First-principles data

PET-OMat-S (machine-learned potential) gives Y$_5$Ni$_2$Bi (I4/mcm, No. 140) a cell volume per atom of 25 Å3/atom.
DFT (PBE) gives Sn3Bi2 (Pn-3m) (remark: doubtful: it includes the strain energy of another functional's geometry) a formation energy of 0.2 eV/atom.
DFT (PBEsol) predicts that InCuO (P2/c) (+4.5% uniaxial strain along [100]) has a longest Cu–X distance (X = first-shell neighbor) of 1.812 Å.
DFT (PBEsol) predicts that SnZn$_2$SeTe$_2$ (P$\bar{3}$m1, No. 164) has a density of states within about 0.2 eV of the Fermi energy of 0.198 states/eV per atom.
PET-MAD-S 1.6 (machine-learned potential) predicts that Ti$_4$CN$_2$ (I4/mmm, No. 139) has a formation energy of -1.6 eV/atom.
DFT-LDA gives CdSc$_2$SnO$_6$ (P$\bar{6}$m2, No. 187) a cell volume per atom of 13 Å3/atom.
PBE+D3(BJ) gives HgZnSeTe (R3m, No. 160) (remark: doubtful) a G$_{VRH}$ of 12.77 GPa, an aggregate Young's modulus Y (VRH) of 35.10 GPa, a second-order elastic constant C$_{11}$ of 62.93 GPa, a second-order elastic constant C$_{12}$ of 37.43 GPa, a second-order elastic constant C$_{13}$ of 34.25 GPa and a second-order elastic constant C$_{33}$ of 82.89 GPa.
SevenNet-l3i5 (machine-learned potential) gives Hf$_2$ZrNbO$_8$ (Pmm2, No. 25) (-0.75% biaxial strain in the (001) plane) a cell volume per atom of 11 Å3/atom.
RPBE predicts that a sheet of Hf3S5Se (+0.75% biaxial strain in its plane) has an ionization potential (IP) of 6.3 eV.
HSE06@PBE predicts that GaTaO4 (P1) has a calculated band gap E$_g$ of 5.9 eV. In experiments on GaTaO4 (P2/c), the band gap is 4.61 eV (powder, diffuse reflectance).
DFT (r2SCAN) predicts that Fe$_2$CoNi (P4/mmm, No. 123) (-1% biaxial strain in the (001) plane) has a density of states within about 0.2 eV of the Fermi energy of 0.886 states/eV per atom, a Fermi-surface average of v$_F$ of 3.358 10⁵ m/s, an electron spin polarization in an energy window around E$_F$ of -70.93 % and a maximum spin magnetic moment on a single atom of 3.260 Bohr magnetons.
DFT (PBEsol) predicts that MgBe$_3$O$_4$ (P3m1, No. 156) has a cell volume per atom of 8 Å3/atom.
PBEsol+D3 gives a sheet of InGaS2 (remark: doubtful) an ionization potential (IP) of 6.5 eV.
DFT (r2SCAN) predicts that MgAl$_7$ (R$\bar{3}$m, No. 166) has a calculated band gap E$_g$ of 0.0 eV.
DFT (PBE) gives BaSrTi$_2$O$_6$ (Pmm2, No. 25) a cell volume per atom of 13 Å3/atom.
DFT-LDA gives InGaPAs (Pmm2, No. 25) a formation energy of -0.3 eV/atom.
revPBE predicts that ScAl3O6 (R3) (remark: doubtful: it includes the strain energy of another functional's geometry) has a formation energy of -3.0 eV/atom.
DFT (PBE) predicts that Ca2OsH6 (Fm-3m) (+1% biaxial strain in the (110) plane) (remark: without LO-TO splitting) has a highest-frequency Γ mode without LO–TO splitting of 1917 1/cm.
hybrid DFT (HSE06) predicts that a two-dimensional crystal of MnBiSbTe$_4$ (+1.2% biaxial strain in its plane) has a maximum spin magnetic moment on a single atom of 4.463 Bohr magnetons.
DFT (PBE) gives HfTa$_2$TiO$_8$ (Cmmm, No. 65) a formation energy of -3.0 eV/atom.
DFT (PBEsol) predicts that Na$_4$SnO$_4$ (P$\bar{1}$, No. 2) (-4.5% uniaxial strain along [001], other dimensions held) has a calculated lowest direct band-gap energy E$_{dir}$ of 2.215 eV.
PBE+U predicts that Mn$_3$Al$_2$O$_6$ (Cm, No. 8) has a magnetization M of 0.0 μB/atom.
SCAN predicts that BaSb2 (P21/m) (-1.5% biaxial strain in the (001) plane) has a density of states within about 0.2 eV of the Fermi energy of 0.099 states/eV per atom.
DFT (PBEsol) gives TaRuCo2 (P4/mmm) (+1.5% shear strain between [001] and [110]) a density of states within about 0.2 eV of the Fermi energy of 1.074 states/eV per atom and a Fermi-surface average of v$_F$ of 3.122 10⁵ m/s.